Ca1 Ge1 O6 Se1 (P312), (11-20) face, 7.3 Å film
functional: HISS+SOC
calculated energy band gap: 5.0 eV

C1 Li2 O3 (P63/mmc)
functional: evGW0@PBEsol
calculated energy band gap: 6.8 eV
measured: C1 Li2 O3 (C2/c): optical gap 7.5 eV (roughly, between 7.1 and 7.6 eV by the onset's assumed shape, at 295 K, by reflection electron energy loss spectroscopy)

Mg1 S1 Se3 Zn3 (Cm)
functional: r2SCAN meta-GGA
average volume per atom: 23 Å³/atom

Nb2 S6 Se4 Sn3 (Cm), sheet, 1 layer
functional: rVV10
remark: doubtful: the gap is so narrow that the bands may be inverted
CBM effective mass: 0.32 m_e

Mg4Pt2Ag (R-3m), (10-11) surface, 11.5 Å film
functional: TM
work function Φ: 3.5 eV

Ta3WMo (C2/m), (110) surface, 8.6 Å film
functional: SevenNet-0 (machine-learned potential)
γ_surf: 3.0 J/m²

Ni5 Pd1 Se8 (F-43m)
functional: DFT (PBEsol)
average volume per atom: 18 Å³/atom

In1 Nd1 Pt1 (P-62m)
functional: r2SCAN meta-GGA
D(E) averaged from about 0.2 eV below to about 0.2 eV above EF: 0.786 states/eV per atom
spin polarisation in the vicinity of the Fermi level: 20.13 %
highest spin magnetic moment among all atomic sites: 3.226 μB

Ca2 Cu2 Si1 (C2/c), (010) face, 11.0 Å film
functional: DFT (PBEsol)
γ_surf: 1.0 J/m²

Mg2 S4 Se1 Zn3 (Cm)
functional: DFT (PBEsol)
bulk elastic modulus: 66 GPa

Ta5Si3 (Fmmm), Au substituting for Si (10-fold site), 1 in 12
functional: r2SCAN meta-GGA
ΔE_sub: 1.2 eV

Ca1 In1 Mg1 (P4/nmm)
functional: MACE-MPA-0 (machine-learned potential)
lowest q = 0 optical phonon frequency ν_opt (minus sign if imaginary): 65.91 cm^-1

monoclinic Gd2O3, gadolinium-site lanthanum (La_Gd) (site 2 of 3), 1 in 12
functional: r2SCAN meta-GGA
remark: doubtful: it includes the strain energy of another functional's geometry
ΔE_sub: 0.1 eV

Au1 Cu2 Pd2 (C2/m), (001) face, 12.9 Å film
functional: HSE06 hybrid DFT
calculated energy band gap: 0.0 eV

B6 Co21 Sn2 (Fm-3m)
functional: PBEsol+DMFT
largest lasting magnetic moment of any d shell in the paramagnetic regime: 0.577 μB
largest instantaneous d-shell magnetic moment: 1.588 μB

ramsdellite-type TiO2, oxygen-site hydrogen (H_O) (site 2 of 2), 1 in 16
functional: MACE-MPA-0 (machine-learned potential)
ΔE_sub: 3.8 eV

Ir1 Nb1 (Pmma), (100) face, 6.8 Å film
functional: DFT (PBEsol)
γ_surf: 2.6 J/m²

F5 Mn1 Sr1 (C2/c), fluorine-site bromine (Br_F) (site 1 of 3), 1 in 20
functional: r2SCAN meta-GGA
remark: not the ground state
net spin magnetic moment per cell: 16 μB
highest spin magnetic moment among all atomic sites: 3.407 μB

In1 Sb1 Se1 Te2 (R-3m)
functional: SevenNet-l3i5+D3(BJ) (machine-learned potential)
lowest q = 0 optical phonon frequency ν_opt (minus sign if imaginary): 24.64 cm^-1

A15 Ti3Ir (Pm-3n)
functional: r2SCAN meta-GGA
lattice constant a: 4.996 Å
measured: a = 5.012 Å (experimental value quoted from ICSD 641115)

VAl5 (P6322), (10-10) surface, 12.6 Å film
functional: DFT (PBEsol)
work function Φ: 4.0 eV

monoclinic ZrO2 (P21/c), zirconium-site molybdenum (Mo_Zr), 1 in 8
functional: mBEEF
remark: doubtful: it includes the strain energy of another functional's geometry
ΔE_sub: 5.8 eV

LaCu2InO4 (P-3m1)
functional: r2SCAN meta-GGA
calculated minimum direct band gap: 0.959 eV

La1 Se8 Zr4 (R-3m), selenium-site bromine (Br_Se) (3-fold site), 1 in 16
functional: HSE06 hybrid DFT
ΔE_sub: 0.4 eV